In the lab, AgVO3 (C2/c) shows a volume of 14.08 Å³/atom (diffraction). Within r²SCAN, alpha-silver metavanadate [C2/c] is found to have a V/N of 14.4 A^3/atom.
Mn4F11 [P-1] was studied in r2SCAN+U, where its formation enthalpy equals -2.79 eV/atom.
Within GGA-PBE, AuIrY2 [Fm-3m] is found to have a density of 10.84 g/cm3, a ΔE vs. competing phases of 18 meV/atom, a cohesive energy of 5.52 eV/atom and a N(E_F) of 0.55 per eV per atom.
nickel orthotellurate (Ni3TeO6) [R3] was studied in r²SCAN, where its density equals 6.42 g/cm3, its ΔE vs. competing phases equals -36 meV/atom and its cohesive energy equals 4.50 eV/atom.
ReMnI6 [P-62m] was studied in r2SCAN+U+rVV10, where its magnetic moment per atom equals 0.00 μ_B/atom.
Within HSE06+D3, CuBiS2 [P21/m] is found to have a magnetic moment per atom of 0.00 μ_B/atom.
Within r²SCAN, ordered K0.5Na0.5F [Pnma] is found to have a density of 2.64 g/cm3, a ΔE vs. competing phases of 54 meV/atom and a cohesive energy of 3.81 eV/atom.
In experiments on CoCr2O4 (Fd-3m), the volume is 10.34 Å³/atom (diffraction). spinel cobalt chromite was studied in r2SCAN+U+rVV10, where its V/N equals 10.3 A^3/atom.